Cr2TiO5 (Cmcm) (at 300 K) was studied in r2SCAN+U, where its lattice thermal conductivity within one 100 nm grain (a) equals 15 W/(m K), its lattice thermal conductivity within one 100 nm grain (b) equals 13 W/(m K) and its lattice thermal conductivity within one 100 nm grain (c) equals 15 W/(m K).

pyrochlore In2Mn2O7 (absolute temperature 300 K) was studied in r2SCAN+U, where its frequency below which heat is carried in 100 nm grains (50%) equals 95 cm-1 and its frequency below which heat is carried in 100 nm grains (90%) equals 441 cm-1.

Within HSE06 with spin–orbit coupling, holes in Sr2Pb (Pnma) is found to have a Seebeck coefficient at 300 K (doping 1e+18 per cm³) of 318 μV/K, a Seebeck coefficient at 300 K (doping 1e+19 per cm³) of 188 μV/K, a Seebeck coefficient at 300 K (doping 1e+20 per cm³) of 77 μV/K and a Seebeck coefficient at 300 K (doping 1e+21 per cm³) of 15 μV/K.

Holes in monoclinic AlAsIn2Se3 (Cm, monoclinic) was studied in HSE06 with spin–orbit coupling, where its Seebeck coefficient at 600 K (doping 1e+18 per cm³) equals 644 μV/K, its Seebeck coefficient at 600 K (doping 1e+19 per cm³) equals 446 μV/K, its Seebeck coefficient at 600 K (doping 1e+20 per cm³) equals 249 μV/K and its Seebeck coefficient at 600 K (doping 1e+21 per cm³) equals 68 μV/K.

hexagonal Ti2Ge (titanium germanide) (P-62m, hexagonal) was studied in r²SCAN, where its resistivity at 300 K (a) equals 92 μΩ cm and its resistivity at 300 K (c) equals 16 μΩ cm.

Electrons in orthorhombic LaMg2TaN4 (lanthanum magnesium tantalum nitride) (Pmn21, orthorhombic) was studied in HSE06 with spin–orbit coupling, where its highest power factor over relaxation time (300 K) equals 3.0 ×10¹⁰ W/(m K² s), its highest power factor over relaxation time (600 K) equals 8.2 ×10¹⁰ W/(m K² s) and its highest power factor over relaxation time (900 K) equals 17 ×10¹⁰ W/(m K² s).

L12 NbRh3 was studied in r²SCAN, where its rms displacement along one axis at 0 K (Nb) equals 0.034 Å and its rms displacement along one axis at 0 K (Rh) equals 0.032 Å.

Experimentally, O2Si (Cc) has a volume of 14.65 Å³/atom (diffraction). Within r²SCAN, monoclinic O2Si (Cc, monoclinic) is found to have a volume of 15.0 Å³/atom.

Within PBEsol with spin–orbit coupling, tetragonal NiIrZn2 intermetallic (P4/mmm, tetragonal) is found to have a plasma energy (a) of 5.3 eV and a plasma energy (c) of 4.6 eV.

Within r2SCAN+U, tetragonal Ba2TaVO6 (barium tantalum vanadium oxide) (I4/mmm, tetragonal) is found to have a rms displacement along one axis at 298 K (Ba) of 0.071 Å, a rms displacement along one axis at 298 K (Ta) of 0.051 Å, a rms displacement along one axis at 298 K (V) of 0.056 Å and a rms displacement along one axis at 298 K (O) of 0.076 Å.

Within r2SCAN+rVV10, orthorhombic HgZnTe2 (mercury zinc telluride) (Pna21, orthorhombic) is found to have a mean on site force constant (Hg) of 64 N/m, a mean on site force constant (Zn) of 84 N/m and a mean on site force constant (Te) of 114 N/m.

Within r2SCAN with spin–orbit coupling, holes in monoclinic LiO7P2Sc (P21, monoclinic) (remark: The holes are so heavy that they may hop rather than move in bands, which the calculation assumes) is found to have a highest power factor over relaxation time (300 K) of 12 ×10¹⁰ W/(m K² s), a highest power factor over relaxation time (600 K) of 11 ×10¹⁰ W/(m K² s) and a highest power factor over relaxation time (900 K) of 9.7 ×10¹⁰ W/(m K² s).

Within r²SCAN, PdCrSnO6 (P42nm) (at 600 K) is found to have a lattice thermal conductivity within one 100 nm grain (a) of 6.0 W/(m K), a lattice thermal conductivity within one 100 nm grain (b) of 6.0 W/(m K) and a lattice thermal conductivity within one 100 nm grain (c) of 5.5 W/(m K).

monoclinic CaZnP (calcium zinc phosphide) (C2/m, monoclinic) was studied in r²SCAN, where its rms displacement along one axis at 298 K (Ca) equals 0.098 Å, its rms displacement along one axis at 298 K (Zn) equals 0.098 Å and its rms displacement along one axis at 298 K (P) equals 0.090 Å.

HTB-F3Fe was studied in r2SCAN+U, where its isochoric specific heat at 298 K equals 0.732 J/(g K).

Within HSE06 with spin–orbit coupling, electrons in SrCaLaBiO6 (Pc) is found to have a Seebeck coefficient at 300 K (doping 1e+18 per cm³) of -460 μV/K, a Seebeck coefficient at 300 K (doping 1e+19 per cm³) of -267 μV/K, a Seebeck coefficient at 300 K (doping 1e+20 per cm³) of -114 μV/K and a Seebeck coefficient at 300 K (doping 1e+21 per cm³) of -50 μV/K.

orthorhombic BaSrMgSb2 (barium strontium magnesium antimonide) (Cmc21, orthorhombic) was studied in r2SCAN+rVV10, where its highest phonon frequency equals 264 cm-1, its highest longitudinal phonon frequency at gamma equals 261 cm-1, its mean phonon frequency equals 118 cm-1, its Debye temperature of the mean phonon frequency equals 227 K, its widest phonon gap equals 23 cm-1 and its zero point energy equals 22.0 meV/atom.

Ga2Si2O7 (P21/c) was studied in r²SCAN, where its electronic permittivity equals 3.03, its ionic permittivity equals 5.09, its refractive index equals 1.74, its birefringence equals 0.033, its reflectance below the gap equals 0.073 and its electronic polarisability equals 11.6 Å³ per formula unit.

trigonal ZnTa2O6 (zinc tantalum oxide) (P321, trigonal) was studied in r²SCAN (remark: signs depend on the cell's orientation), where its piezoelectric strain coefficient (d11) equals 0.8 pC/N and its piezoelectric strain coefficient (d14) equals 5.3 pC/N.

Electrons in monoclinic CsNbO8P2 (C2/m, monoclinic) was studied in r2SCAN with spin–orbit coupling, where its Seebeck coefficient at 600 K (doping 1e+18 per cm³) equals -707 μV/K, its Seebeck coefficient at 600 K (doping 1e+19 per cm³) equals -509 μV/K, its Seebeck coefficient at 600 K (doping 1e+20 per cm³) equals -314 μV/K and its Seebeck coefficient at 600 K (doping 1e+21 per cm³) equals -138 μV/K.

CdInPSe (R3m) (at 600 K) was studied in r2SCAN+rVV10, where its frequency below which heat is carried (50%) equals 33 cm-1 and its frequency below which heat is carried (90%) equals 82 cm-1.

Within r²SCAN, tetragonal Zr2RuPdSb2 (zirconium ruthenium palladium antimonide) (I-42d, tetragonal) (absolute temperature 300 K) is found to have a cubic forces at classical thermal displacements percent of harmonic of 13, a four phonon percent of heat carrying phonons scattering of 4 and a tunnelling percent of conductivity of 3.

tetragonal PrPt3B (praseodymium platinum boride) (P4mm, tetragonal) was studied in r2SCAN with spin–orbit coupling (remark: The undoped crystal's own electrons and holes change the coefficient by 10 μV/K or more up to 10²¹ per cm³ at 300 K, up to 10²¹ at 600 K and up to 10²¹ at 900 K, and the second set's often at heavier doping and lower temperature too. Those values, of which some even have their sign reversed, hang on the overlap, and on giving electrons and holes the same relaxation time. r2SCAN can close a real gap. In the DFT code and without spin-orbit coupling, HSE06 gives these bands no gap), where its undoped Seebeck coefficient (a, 300 K) equals 0 μV/K, its undoped Seebeck coefficient (a, 600 K) equals 0 μV/K, its undoped Seebeck coefficient (a, 900 K) equals 1 μV/K, its undoped Seebeck coefficient (c, 300 K) equals -6 μV/K, its undoped Seebeck coefficient (c, 600 K) equals -10 μV/K and its undoped Seebeck coefficient (c, 900 K) equals -13 μV/K.

Electrons in orthorhombic Rb2PtTe2 (rubidium platinum telluride) (Immm, orthorhombic) was studied in r2SCAN with spin–orbit coupling (remark: The undoped crystal's own electrons and holes change the coefficient by 10 μV/K or more up to 10¹⁸ per cm³ at 900 K, and the second set's often at heavier doping and lower temperature too. Those values hang on the gap, and on giving electrons and holes the same relaxation time. r2SCAN usually makes a gap too narrow. HSE06 gives these bands a gap of 1.57 eV), where its highest power factor over relaxation time (300 K) equals 21 ×10¹⁰ W/(m K² s), its highest power factor over relaxation time (600 K) equals 43 ×10¹⁰ W/(m K² s) and its highest power factor over relaxation time (900 K) equals 63 ×10¹⁰ W/(m K² s).